ScTaO4 in C2/c (on the lattice of YTaO4) was studied in HSE06, where its theoretical smallest valence-to-conduction band gap at the same k-point equals 5.365 eV. Experiment gives TeO2 (alpha-TeO2 (paratellurite), P41212) a smallest direct gap of 3.79 eV (powder, diffuse reflectance spectroscopy). Within B3LYP, TeO₂ in Pmc2₁ is found to have a theoretical smallest valence-to-conduction band gap at the same k-point of 5.107 eV. Within PBEsol, barium strontium lead telluride (BaSrPb₄Te₆) in C2/m (uniaxial strain ε = -1.2% along [010]) is found to have a theoretical smallest valence-to-conduction band gap at the same k-point of 1.245 eV. lithium tantalum oxide (Li₇TaO₆) in R3 (biaxial ε∥ = -2.25%, (112̄0) plane) was studied in r²SCAN+SOC, where its theoretical smallest valence-to-conduction band gap at the same k-point equals 5.189 eV. strontium nickel fluoride (SrNiF₆) in R3̄m was studied in M11, where its theoretical smallest valence-to-conduction band gap at the same k-point equals 9.738 eV. Cd3PbSTe3 in P3m1 (on the lattice of Cd3HgSTe3) was studied in HSE06, where its theoretical smallest valence-to-conduction band gap at the same k-point equals 1.655 eV. Within HSE06, lead mercury zinc sulfide (PbHgZn₂S₄) in R3m is found to have a theoretical smallest valence-to-conduction band gap at the same k-point of 1.832 eV. Ag₂Sc₂S₃Se in C2 (biaxial ε∥ = +1%, (001) plane) was studied in HSE06, where its theoretical smallest valence-to-conduction band gap at the same k-point equals 3.056 eV. Within HSE06, In₄P₃As in P3m1 (uniaxial strain ε = +0.8% along [0001]) is found to have a theoretical smallest valence-to-conduction band gap at the same k-point of 0.982 eV, an E(ε) − E(0) of 0.608 meV per atom and a σ (uniaxial, tension positive) of 0.925 GPa. beryllium zinc selenide (BeZn₃Se₄) in P4̄3m was studied in r²SCAN-L, where its theoretical smallest valence-to-conduction band gap at the same k-point equals 2.186 eV. RbBeSb in P-6m2 was studied in LDA (remark: doubtful: the result may owe much to the strain of another method's geometry), where its theoretical smallest valence-to-conduction band gap at the same k-point equals 0.651 eV. TiSi2O6 in P-31m was studied in HISS, where its theoretical smallest valence-to-conduction band gap at the same k-point equals 5.044 eV. Within PBEsol, Fr2CsK3Br6 in C2/m is found to have a theoretical smallest valence-to-conduction band gap at the same k-point of 4.038 eV. lithium cadmium indium selenide (LiCdInSe₃) in Cm ((001)-plane biaxial strain: +2.4%, cell clamped out of plane) was studied in HSE06, where its theoretical smallest valence-to-conduction band gap at the same k-point equals 1.941 eV. As measured, unstrained SiC (3C, F-43m) has a smallest direct gap of 6.0 eV (298 K). Within PBEsol, SiC in P3m1 ((112̄0)-plane biaxial strain: +3%, cell clamped out of plane) is found to have a theoretical smallest valence-to-conduction band gap at the same k-point of 2.605 eV. Mo3WS12 in P1 was studied in PBEsol, where its theoretical smallest valence-to-conduction band gap at the same k-point equals 1.060 eV. ScIn2N3 in P3m1 (+2% biaxial strain in the (0001) plane, other dimensions held) was studied in HSE06, where its theoretical smallest valence-to-conduction band gap at the same k-point equals 1.506 eV. Experiment gives YTaO4 (C2/c) a band gap of 5.0 eV (transmittance). Experiment gives YTaO4 (P2/c) a Young's modulus of 182 GPa (film, nanoindentation). Within HSE06, yttrium tantalum oxide (YTaO₄) in Cmc2₁ is found to have a theoretical smallest valence-to-conduction band gap at the same k-point of 5.489 eV, a directionally averaged hole effective mass (harmonic mean) of 2.061 mₑ, a Hill shear modulus of 75.66 GPa, a Hill Young's modulus EH of 186.4 GPa, an isotropic Poisson ratio (VRH) of 0.232 and a polycrystalline P-wave velocity of 5.558 km/s. Within GW (G0W0 from HSE06), Mg₂Hg₂Se₃Te in P3m1 (biaxial ε∥ = +2%, (0001) plane) is found to have a theoretical smallest valence-to-conduction band gap at the same k-point of 1.002 eV. beryllium cadmium zinc sulfide (Be₂CdZn₂S₅) in R3m (at 16 GPa) was studied in PBEsol, where its theoretical smallest valence-to-conduction band gap at the same k-point equals 2.281 eV. Within DD-r²SCANH, Mg3HgS4 in P-43m (-2.25% uniaxial strain along [001], other dimensions held) is found to have a theoretical smallest valence-to-conduction band gap at the same k-point of 3.589 eV. Within GW (G0W0 from PBE), Ga₃P₂As in P3m1 (biaxial ε∥ = -1.5%, (0001) plane) is found to have a theoretical smallest valence-to-conduction band gap at the same k-point of 1.921 eV. Within HSE06, AgCuHgSnTe4 in I-4 (at 4 GPa) is found to have a theoretical smallest valence-to-conduction band gap at the same k-point of 0.476 eV. Within HSE06, zinc indium tin oxide (ZnIn₂SnO₆) in R3 (uniaxial strain ε = +2.4% along [0001]) is found to have a theoretical smallest valence-to-conduction band gap at the same k-point of 2.924 eV.